crystal; symmetry; case; theory; result; measured
BiNbO4; Cmc21; +2.25% uniaxial strain along [010], other dimensions held; HISS; "calculated minimum vertical band gap 4.518 eV; energy relative to the unstrained structure 2.695 meV per atom; longitudinal stress in uniaxial tension (+) or compression (−) 2.781 GPa"; BiNbO4 (P-1): optical gap = 3.36 eV (at an unstated temperature, by diffuse reflectance, on a polycrystal)
γ′-gallium selenide; -; -; HSE06+D3; calculated minimum vertical band gap 1.755 eV; GaSe (ε, P-6m2): smallest direct gap = 2.03 eV (single crystal, 300 K, from excitonic lineshape fit to absorption edge, E perpendicular to c, optical absorption)
orthorhombic YInS3; Cmc21, No. 36; -; DD-r²SCANH; calculated minimum vertical band gap 3.415 eV; -
trigonal NaSrInF6; P312, No. 149; under an applied pressure of 10 GPa; HSEsol; calculated minimum vertical band gap 8.024 eV; -
tetragonal Na2LiTaS4; P-42m, No. 111; uniaxial [100] strain of +2%, laterally clamped; r2SCAN; calculated minimum vertical band gap 3.646 eV; -
rhombohedral rubidium hexafluorobromate; R-3m, No. 166; -; HSE06; calculated minimum vertical band gap 5.400 eV; -
rhombohedral Zr3Si4C7; R3m, No. 160; -; vdW-DF3-opt2; calculated minimum vertical band gap 0.858 eV; -
orthorhombic Ba3Sn2O7; Cmmm, No. 65; -; DD-r²SCANH; calculated minimum vertical band gap 4.684 eV; -
tetragonal Sr3Sc2Cu2O5Se2; I4/mmm, No. 139; -; r²SCAN+D3(BJ); calculated minimum vertical band gap 2.128 eV; band gap = 2.9 eV
cubic lead(II) oxide; Fm-3m, No. 225; -; HISS+SOC; calculated minimum vertical band gap 0.158 eV; PbO (P4/nmm): smallest direct gap = 2.84 eV (300 K, optical absorption)
thortveitite-type scandium disilicate; -; -; DD-r²SCANH; calculated minimum vertical band gap 8.264 eV; -
monoclinic B2Al2NP3; C2, No. 5; -; DD-RSH-CAM; calculated minimum vertical band gap 0.888 eV; -